crystal, symmetry, case, experimental value, functional, remark, top optical phonon [cm⁻¹]
Li6CdCl8, Fm-3m, -, -, MACE-MPA-0 (machine-learned potential), without LO-TO splitting, 379
TlCaCl3, Pm-3m, cell parameters taken from CsCaCl3, -, MACE-MPA-0 (machine-learned potential), without LO-TO splitting, 228
D022 TaAl3, -, -, -, PBE, without LO-TO splitting, 349
Ga4P3As, Amm2, -, -, PBE, without LO-TO splitting, 344
ScBiO2Te, I4mm, -, -, MACE-MPA-0+D3(BJ) (machine-learned potential), without LO-TO splitting, 475
CuCoAl2, Fm-3m, -, -, PET-OMat-S (machine-learned potential), without LO-TO splitting, 313
MnTaNbO6, P4_2nm, -, -, PET-OMat-S (machine-learned potential), without LO-TO splitting, 838
In5P2Sb3, R3m, -, -, PET-MAD-S 1.6+D3(BJ) (machine-learned potential), without LO-TO splitting, 321
BaHfPCl, R3m, -, -, PET-OMat-S (machine-learned potential), without LO-TO splitting, 328
C15 YIr2, Fd-3m, "(001) in-plane biaxial strain of -1.5%, no out-of-plane cell relaxation", -, PBEsol, without LO-TO splitting, 244
beta-In2Se3, -, -, "In2Se3 (3-layer polytype, R3m): highest zone-centre phonon 250 cm⁻¹ (295 K, micro-Raman)", PBE+D3(BJ), without LO-TO splitting, 195
TaNbAl6, Cmmm, -2.25% biaxial strain in the (010) plane, -, MACE-MPA-0 (machine-learned potential), without LO-TO splitting, 419
SnGe8Si, Cm, -, -, PBEsol, without LO-TO splitting, 376
HfSSe, P3m1, -, -, optB88-vdW, without LO-TO splitting, 291
LaInS3, P3m1, -, -, PBE, without LO-TO splitting, 258
In2AlAs2Sb, P3m1, biaxially strained by -2.4% in the (0001) plane, -, MACE-MPA-0 (machine-learned potential), without LO-TO splitting, 328
Cu2InScO4, P-3m1, cell parameters taken from Cu2InAlO4, -, PBE+U+D3(BJ), without LO-TO splitting, 778
MnFe, P4/mmm, under uniaxial strain of +0.8% in the [001] direction, -, MACE-MPA-0 (machine-learned potential), without LO-TO splitting, 134
Cs2IBr, Fm-3m, "(001) in-plane biaxial strain of +1.6%, no out-of-plane cell relaxation", -, PBEsol, without LO-TO splitting, 66
Li2HfWO6, R3, -, -, PBE, without LO-TO splitting, 873
MgAgAs-type ScAuSn, -, under uniaxial strain of -1.5% in the [001] direction, -, CHGNet 0.3.0+D3(BJ) (machine-learned potential), without LO-TO splitting, 133
As, Cmce, at a pressure of 0.5 GPa, "As (orthorhombic black-phosphorus type, Cmce) at ambient pressure: highest zone-centre phonon 257.9 cm⁻¹ (polarised Raman spectroscopy)", LDA, without LO-TO splitting, 253
Ga2GeSiO7, Cm, -, -, MACE-MPA-0 (machine-learned potential), without LO-TO splitting, 1001
As2STe2, R3m, -, -, revPBE+D3(BJ), without LO-TO splitting, 238